Simulation summary

Calculations on monoclinic I₄InK₂Na (P2/m) (+0.75% uniaxial strain along [010]) with DFT (PBEsol) yield a calculated smallest direct gap of 2.686 eV. With evGW0@PBEsol, we obtain for m-HfO₂ (+3% uniaxial strain along [001], other dimensions held) a calculated smallest direct gap of 6.120 eV. Experiment gives unstrained HfO2 (monoclinic, P21/c) a smallest direct gap of 5.61 eV (powder, 300 K, diffuse reflectance).